Calculated properties

* Ni2 Se3 Te1 in Pm: LDA (remark: doubtful: it includes the strain energy of another functional's geometry) energy relative to the ordered R-3m structure -55.06 meV per atom
* N1 V1 in I4_1md: r2SCAN0 V/N 8.3 Å³ per atom [experimental value: N1 V1 (Fm-3m): volume = 8.77 Å³/atom (diffraction)]
* Sc3Cu2Li in P4/mmm: PET-OMAD-S (machine-learned potential) bulk elastic modulus 54 GPa
* CrMoIr2 in P2/m, on the lattice of CrFeIr2: PBEsol optical reflectivity at a wavelength of 589 nm 61.44 %, refractive index at a wavelength of 589 nm 5.182, extinction coefficient k at 589 nm 3.942, refractive index at a wavelength of 193 nm 1.304, extinction coefficient k at 193 nm 3.062
* Ag1 Ir2 Mo4 Pt1 in Pmm2, biaxially strained by +2.25% in the (001) plane, cell otherwise fixed: r2SCAN avg. NN distance rNN 2.787 angstrom, shortest Mo–neighbor distance in the first coordination shell 2.754 angstrom, distance from Mo to its farthest first-shell neighbor 2.898 angstrom
* Mg6SSeTe4 in P3m1, +2.25% shear strain between [0001] and [11-20]: SCAN0 calculated minimum direct band gap 3.627 eV
* TaW2Mo8 in C2/m: r2SCAN+rVV10 calculated band gap 0.00 eV
* Sn6Ge5Si in P3m1, -1.6% biaxial strain in the (0001) plane: HSE06 density of states within about 0.4 eV of the Fermi energy 0.128 states/eV per atom
* Pb4CdTe5 in I4/mmm, +2% biaxial strain in the (001) plane: HSE06 V/N 34.6 Å³ per atom
* Pt3Ni3Cd2 in Pmmm: MACE-MPA-0 (machine-learned potential) V/N 14.9 Å³ per atom
* Cu1 Mg4 Pd3 in R-3m: optPBE-vdW density of states within about 0.2 eV of the Fermi energy 0.365 states/eV per atom
* Cr1 F6 Mo1 in R-3: PBEsol net magnetic moment μ 0.75 Bohr magnetons per atom
* C4H4N8 in P2_1/c, under 1 GPa pressure: HSE06+D3 calculated minimum direct band gap 3.570 eV
* Rh2 Si2 Sr1 in I4/mmm: PBEsol V/N 17.4 Å³ per atom
* Ag6 Hf3 Ti1 Zr2 in Cmm2: HSE06 V/N 19.3 Å³ per atom
* Au1 In1 S2 in P4_2/m, -0.5% biaxial strain parallel to (001): LAK me* 1.39 m_0
* NbTa2VC3 in R3m: PBEsol V/N 11.5 Å³ per atom
* TiSn3S8 in P3m1: r2SCAN+D3(BJ) V/N 22.2 Å³ per atom
* Mg3 Mn1 O4 in Pmmm, +1.6% biaxial strain parallel to (010): r2SCAN V/N 9.9 Å³ per atom
* InSb3STe5 in Cm: LDA (remark: doubtful: it includes the strain energy of another functional's geometry) formation enthalpy -0.16 eV atom⁻¹
* Ba4Pd in Pm-3m, on the lattice of Ba4Ni: HSE06 νH 0.273, longitudinal sound speed in the polycrystalline material 2.597 km s⁻¹, transverse wave speed cT in a polycrystalline solid 1.452 km s⁻¹, Debye temperature from elastic wave velocities 128.9 K
* W in Im-3m, uniaxial [110] strain of -1.5%, laterally clamped: TM density of states within about 0.2 eV of the Fermi energy 0.421 states/eV per atom, mean Fermi velocity ⟨vF⟩ 8.110 10⁵ m/s, strain energy 6.851 meV per atom, longitudinal stress in uniaxial tension (+) or compression (−) -8.999 GPa
* Cu3 La4 Rh1 in Pmm2: r2SCAN wavenumber of the lowest-lying optical phonon at the Brillouin zone centre (negative if imaginary) 29.37 1/cm
* Al5 Mn2 Zr1 in I4/mmm: r2SCAN net magnetic moment μ 0.00 Bohr magnetons per atom